Within DFT-r2SCAN, ordered Ge₀.₅SiSn₀.₅C (P3m1) (+1.8% [11̄00]/[112̄0] shear strain) (remark: doubtful) is found to have a Drude plasma energy ħω_p averaged over directions of 2.481 eV.
ordered RbBr₀.₂I₀.₈ (I4/mmm) was studied in PBEsol+D3(BJ), where its calculated E_gap equals 4.02 eV.
AgZn₂AlTe₄ (I4̄2m) (1.5 GPa) was studied in DFT-r2SCAN, where its lowest optical phonon frequency at Γ (imaginary shown as negative) equals 41.23 cm^-1.
Cu₄MnSe₄ (I4̄2m) was studied in DFT-r2SCAN, where its lowest optical phonon frequency at Γ (imaginary shown as negative) equals 66.07 cm^-1.
RbBrF₂ (R3̄m) was studied in DFT-HSE06, where its lowest optical phonon frequency at Γ (imaginary shown as negative) equals 67.60 cm^-1.
Within OFR2, Lu4N2O3 (C2/m) (remark: doubtful: it includes the strain energy of another functional's geometry) is found to have a formation energy of -2.71 eV per atom.
Within DFT-HSE06, Y₅RuAl₄ (P4/mmm) is found to have a calculated E_gap of 0.00 eV.
Within rVV10, BiSeBr (P63mc) (+0.75% biaxial strain in the (0001) plane) is found to have an energy difference ΔE with respect to the unstrained lattice of 0.660 meV per atom and a half-trace of the in-plane stress tensor (compression negative) of 0.433 GPa.
Within DFT-r2SCAN, ordered In₀.₅Ga₀.₁₂₅Al₀.₃₇₅Sb (P4̄m2) is found to have a directional harmonic mean hole mass ⟨1/mh*⟩⁻¹ of 0.103 m_0.
IrPt3Rh4 (R-3m) (at 1.5 GPa) was studied in DFT-HSE06, where its lowest optical phonon frequency at Γ (imaginary shown as negative) equals 109.4 cm^-1.
Within evGW@r2SCAN, beta-SeO2 (Pmc21) (+0.8% biaxial strain in the (001) plane) is found to have a calculated smallest valence-to-conduction band gap at the same k-point of 6.544 eV.
hexagonal LiIO₃ was studied in DFT-HSE06, where its calculated smallest valence-to-conduction band gap at the same k-point equals 5.178 eV.
CuHg₂InTeS₃ (P1) (at the lattice parameters of CuHg₂GaTeS₃) was studied in DFT-r2SCAN, where its lowest optical phonon frequency at Γ (imaginary shown as negative) equals 24.08 cm^-1.
SnMoS4 (Cm) (+3% biaxial strain in the (100) plane) was studied in r2SCAN+rVV10 (remark: doubtful: this method may have relaxed the cell to another structure than the given one; without LO-TO splitting), where its highest-frequency Γ mode without LO–TO splitting equals 378 cm^-1.
ZrCuAg₂ (I4̄m2) was studied in PET-OMAD-S (machine-learned potential), where its C44 equals 59.57 GPa and its Poisson's ratio (Hill) equals 0.408.
Within optB88-vdW, SbNTe (P2₁/c) (remark: doubtful: the cell isn't fully relaxed) is found to have an electron band mass of 0.74 m_0.
Within DFT-PBEsol, C₄VMo₇ (P3m1) is found to have a longitudinal acoustic velocity (polycrystalline average) of 7.430 km/s, a S-wave velocity of the polycrystalline material of 4.162 km/s and a ΘD (elastic) of 601.5 K.
Ga₇P₂N₂Sb₃ (R3m) was studied in DFT (LDA) (remark: doubtful: it includes the strain energy of another functional's geometry), where its formation energy equals -0.07 eV per atom.
Within DFT-PBEsol, ZnGa₂STe₂Se (P1) ((100) biaxial strain, ε∥ = +1.6%, ε⊥ = 0) (remark: without LO-TO splitting) is found to have a highest-frequency Γ mode without LO–TO splitting of 304 cm^-1.
2H-WSe2 (P63/mmc) was studied in DD-r2SCANH, where its calculated E_gap equals 1.47 eV. When it is measured, the band gap is 1.2 eV (2H).
ordered InP₀.₂As₀.₄Sb₀.₄ (R3m) was studied in rMS-RPBEl (remark: doubtful: it includes the strain energy of another functional's geometry), where its formation energy equals -0.15 eV per atom.
Within DFT (LDA), SrCO₃ (R3m) (-1% uniaxial deformation along [11̄00]) is found to have a mean electronic dielectric constant ε∞ of 2.898 and a static refractive index n(0) averaged over directions of 1.702. As measured, unstrained SrCO3 (aragonite type, Pnma) has a refractive index of 1.62 (average over the principal directions).
Within HSE06+D3(BJ), C₆N₄ (P2₁/c) (2 GPa) is found to have a calculated smallest valence-to-conduction band gap at the same k-point of 2.956 eV.
Within MS-PBEl, double perovskite MgLa₂GeO₆ (+3% uniaxial deformation along [112̄0]) is found to have a cell volume per atom of 12.1 Å^3/atom.
Within DFT-PBEsol, Ba₃Zn₂ (P3̄m1) is found to have a cell volume per atom of 37.9 Å^3/atom.
Within WC, NaAgTe (Cmme) is found to have a calculated E_gap of 1.80 eV.
MgGeSb2O8 (C2/m) was studied in MACE-MPA-0+D3(BJ) (machine-learned potential) (remark: without LO-TO splitting), where its highest-frequency Γ mode without LO–TO splitting equals 781 cm^-1.
Mg4InGaP2N8 (Pm) was studied in DFT-r2SCAN, where its formation energy equals -0.91 eV per atom.
Within MS0, half-Heusler LiCdSb is found to have a calculated E_gap of 0.43 eV.
Within DFT-r2SCAN, Na₃InCl₆ (R3̄) is found to have a formation energy of -1.81 eV per atom.
Sc₅Y₃N₈ (R3̄m) was studied in DFT-PBEsol, where its compression modulus equals 193 GPa.
NbNi₂Si₂ (I4/mmm) was studied in DFT-r2SCAN, where its cell volume per atom equals 12.8 Å^3/atom.